First-principles data

GGA-PBEsol predicts that rock-salt BaO (Fm-3m) (+2.4% uniaxial strain along [001]) (remark: without LO-TO splitting) has a maximum zone-center phonon frequency (no LO-TO splitting) of 104 cm-1. Measurements on unstrained BaO (Fm-3m) find a highest zone-centre phonon of 146 cm⁻¹ (infrared TO mode).
HISS gives Sn$_{2}$Ag (Fm$\bar{3}$m) (remark: without LO-TO splitting) a maximum zone-center phonon frequency (no LO-TO splitting) of 119 cm-1.
r²SCAN predicts that MgCaBaTe$_{3}$ (Cmcm) (under biaxial strain of +1.5% in the (100) plane) (remark: without LO-TO splitting) has a maximum zone-center phonon frequency (no LO-TO splitting) of 278 cm-1.
r²SCAN gives Sc$_{3}$Cu$_{3}$SiSe$_{8}$ (P$\bar{4}$) (remark: without LO-TO splitting) a maximum zone-center phonon frequency (no LO-TO splitting) of 407 cm-1.
GGA-PBEsol predicts that GeSi2 (I41/amd) (at 1 GPa) (remark: without LO-TO splitting) has a maximum zone-center phonon frequency (no LO-TO splitting) of 488 cm-1.
GGA-PBEsol predicts that tetragonal lanthanum vanadate (I4$_{1}$/amd) (uniaxial strain ∥ [001]: +2%) (remark: without LO-TO splitting) has a maximum zone-center phonon frequency (no LO-TO splitting) of 865 cm-1. In the lab, unstrained LaVO4 (monoclinic monazite, P21/c) shows a highest zone-centre phonon of 874.1 cm⁻¹ (powder, 300 K, Raman spectroscopy).
GGA-PBEsol predicts that Ti$_{4}$PAsBiSb (P2/m) (biaxially strained by +3% in the (001) plane, cell otherwise fixed) (remark: without LO-TO splitting) has a maximum zone-center phonon frequency (no LO-TO splitting) of 423 cm-1.
GGA-PBEsol predicts that Pt$_{3}$Ir$_{6}$ZrHf$_{2}$ (C2/m) (biaxially strained by +1.5% in the (001) plane, cell otherwise fixed) (remark: without LO-TO splitting) has a maximum zone-center phonon frequency (no LO-TO splitting) of 209 cm-1.